First-principles data

A 2D sheet of lead selenide in Cmcm, #63 (3L) was studied in rev-vdW-DF2, where its ionization potential (IP) equals 4.64 eV. Within GGA-PBEsol, RuCoSi in P-62m, #189 is found to have a DOS within ~0.4 eV of E_F of 1.093 states/eV per atom, a spin polarisation near the Fermi level of -40.86 % and a maximum local spin moment of 1.273 Bohr magnetons. When bulk SiO2 (phase not stated) is measured, the band gap is 9.0 eV (indirect). Within HSE06@PBE, the silica (0 1 0) surface in Cc, #9 (t_film = 13.1 Å) is found to have a calculated bandgap energy of 3.69 eV. Within PET-MAD-S 1.6 (machine-learned potential), Pb4S3Se in R-3m, #166 is found to have a cell volume per atom of 27.5 Å³ per atom. The (100) surface of In2AsSb in Pmn21 (9.1 Å film) was studied in PBE+D4, where its ionization potential (IP) equals 4.66 eV. Within GGA-PBEsol, a neutral Si vacancy (V_Si) (site 1 of 2) in CaZrCo4Si4 in C2/m, #12 (30-atom supercell, referenced to the pure elements) is found to have an E_form of 3.90 eV. the Nb2AsP (0 1 0) surface in Pc, #7 (t_film = 9.6 Å) was studied in GGA-PBEsol, where its mean NN distance equals 2.495 Å, its separation of the film's two opposite outermost atomic planes equals 8.694 Å and its minimum distance between any two atoms equals 2.384 Å. Within rSCAN, the (11-20) surface of Cu2SeBr in R3m (3.9 Å film) is found to have a DOS within ~0.2 eV of E_F of 0.922 states/eV per atom. A 2D sheet of P-gold(I) bromide (1-layer) was studied in MS2, where its m_h* (harmonic average over directions) equals 0.326 m₀. Experiment gives GaS (3-layer polytype, R-3m) a band gap of 2.55 eV (film, room-temperature photoluminescence). A sheet of GaS in R-3m (3 layers) was studied in HSE06@PBE, where its calculated smallest direct gap equals 2.835 eV. The (11-20) surface of NiFe in R-3m (7.4 Å film) was studied in GGA-PBE, where its work function equals 4.24 eV. In experiments on GaSb (F-43m), the electron affinity is 4.06 eV (approximate value). Within HSE06@PBE, the wurtzite gallium antimonide (10-10) surface (t_film = 11.2 Å) is found to have an electron affinity of 3.80 eV.